C4Sn2TiZr (space group P3m1); optPBE-vdW; hole mass (harmonic mean over directions) 0.485 m_e
Ta2O5 (space group C2/m); MS2 (remark: doubtful: a label or description may not fit the structure that was computed); volume 17.7 Å³/atom; vs lab value: Ta2O5 (Pmmm): volume = 12.73 Å³/atom (diffraction)
Ca2Mn3As2O2 (space group I-4m2); r²SCAN; lowest optical phonon at the zone centre (negative if imaginary) 90.96 cm⁻¹
Mo2Cr3Fe (space group R-3m); HSE; volume 12.4 Å³/atom